{"formula": "ordered Mg0.75Zn0.25O", "sg": "Pm-3m, #221", "xc": "DFT-PBE", "lattice parameter a [Å]": 4.272}
{"formula": "HfSiC2", "sg": "P3m1", "case": "(11-20) surface, 10.1 Å film", "xc": "HSE06@PBE", "valence band maximum below the vacuum level [eV]": 4.14}
{"formula": "ordered Mg0.5Zn0.5Te0.625Se0.375", "sg": "Pm, #6", "xc": "DFT-PBE", "reciprocal of the direction-averaged inverse hole effective mass [m₀]": 0.393, "alloy formation enthalpy from the P3m1 parent compounds MgZnSe2 and MgZnTe2 [meV per atom]": 31.13}
{"formula": "Ga2AlAsSb2(100) slab", "sg": "Imm2, #44", "case": "t_film = 6.4 Å", "xc": "PBE+D3(BJ)", "remark": "doubtful", "E_vac − E_F [eV]": 4.72}
{"formula": "Cs2SiF6", "sg": "Fm-3m", "case": "neutral Cu interstitial, 36-atom cell", "xc": "r²SCAN+rVV10", "total spin magnetic moment of the cell [Bohr magnetons]": 1, "max. atomic spin moment m_s [Bohr magnetons]": 0.322}
{"formula": "TiGeO4", "sg": "Cmmm, #65", "xc": "revPBE", "remark": "doubtful: it includes the strain energy of another functional's geometry", "ΔE_f [eV atom⁻¹]": -2.12}
{"formula": "VWGe2Si2", "sg": "P4/mmm", "case": "(110) surface, 9.1 Å film", "xc": "DFT-r2SCAN", "DOS within ~0.2 eV of E_F [states/eV per atom]": 0.751}
{"formula": "galena (PbS)", "sg": "Fm-3m", "case": "(001) surface, 8.8 Å film", "xc": "DFT-PBEsol", "electron affinity [eV]": 3.58, "observed": "PbS (Fm-3m): electron affinity = 4.6 eV (300 K)"}
{"formula": "rutile SnO2", "sg": "P42/mnm", "case": "(100) surface, 9.6 Å film", "xc": "PBE+D3(BJ)", "electron affinity [eV]": 6.55, "observed": "SnO2 (P42/mnm): electron affinity = 4.8 eV"}
{"formula": "ZnSiCl6", "sg": "R-3", "case": "neutral Si-on-Zn antisite, 32-atom cell", "xc": "DFT-r2SCAN", "mean outward displacement of first-shell atoms from the defect site [Å]": 0.081, "maximum host-atom displacement [Å]": 0.091}
{"formula": "rhombohedral BN", "case": "2D sheet, 1 ML", "xc": "DFT (LDA)", "electron affinity [eV]": 1.48, "observed": "BN (cubic, F-43m): electron affinity = -0.3 eV"}
{"formula": "ordered Al0.5In0.5CuO2(11-20) slab", "sg": "P-3m1, #164", "case": "t_film = 4.7 Å", "xc": "DFT-r2SCAN", "electron affinity [eV]": 3.94}
{"formula": "NaBiF2Br2", "sg": "P4mm", "case": "neutral Br-on-Na antisite, under +2% of biaxial strain in the (001) plane, 24-atom cell, from the pure elements", "xc": "DFT-PBEsol", "remark": "doubtful: it includes the strain energy of another functional's geometry", "formation enthalpy [eV]": 4.95}
{"formula": "ordered Hf0.5Ti0.5Se2", "sg": "P-3m1, #164", "case": "neutral Hf interstitial (Hf_{i}), supercell size: 24 atoms", "xc": "PBE+D3(BJ)", "maximum host-atom displacement [Å]": 0.159}
{"formula": "rhombohedral FeF3", "sg": "R-3c, #167", "xc": "DFT (LDA)", "remark": "not the ground state", "max. atomic spin moment m_s [Bohr magnetons]": 4.329, "observed": "ordered moment = 4.45 μB (rhombohedral, for Fe, neutron diffraction)"}
{"formula": "HfSnGe2O8", "sg": "Cmm2, #35", "case": "neutral Hf on the Ge site (Hf_{Ge}) (site 2 of 2), 24-atom supercell, referenced to the pure elements", "xc": "DFT-r2SCAN", "remark": "doubtful", "formation enthalpy [eV]": -5.97}
{"formula": "YScInN3", "sg": "I4mm", "case": "(110) surface, 9.4 Å film", "xc": "DFT (LDA)", "electron affinity [eV]": 3.23}
{"formula": "WMo2ReS8", "sg": "Pmm2", "case": "P substituting for S (next to 1 Mo and 2 W), 12.5% P", "xc": "DFT (LDA)", "DOS within ~0.4 eV of E_F [states/eV per atom]": 0.331}
{"formula": "IrNiGaBi", "sg": "Pmn21", "xc": "PET-OMat-S (machine-learned potential)", "isotropic shear modulus μ (Hill approximation) [GPa]": 40.89, "E_Hill [GPa]": 110.2, "VRH Poisson's ratio": 0.348, "longitudinal sound velocity v_l (polycrystalline) [km s⁻¹]": 3.819, "transverse elastic wave velocity in the polycrystal [km s⁻¹]": 1.846, "θ_D from the mean sound velocity [K]": 234.3}
{"formula": "AlInO3", "sg": "R3c", "xc": "DFT-PBEsol", "ΔE_f [eV atom⁻¹]": -2.32}
{"formula": "Pb2O3", "sg": "Cmcm, #63", "xc": "MACE-MPA-0 (machine-learned potential)", "mean atomic volume [Å³ per atom]": 16.4, "observed": "Pb2O3 (P21/c): volume = 15.28 Å³/atom (diffraction)"}
{"formula": "ordered Cs3OI0.5Cl0.5", "sg": "P-6m2, #187", "xc": "HSE06@PBE", "calculated minimum direct band gap [eV]": 3.122}
{"formula": "WHfO4", "sg": "P-421m, #113", "xc": "DFT-PBE", "ΔE_f [eV atom⁻¹]": -2.51}
{"formula": "Ge11Si", "sg": "P1", "case": "neutral Ge vacancy (site 5 of 11), 24-atom cell", "xc": "DFT (LDA)", "total spin magnetic moment of the cell [Bohr magnetons]": 0.000, "max. atomic spin moment m_s [Bohr magnetons]": 0.000}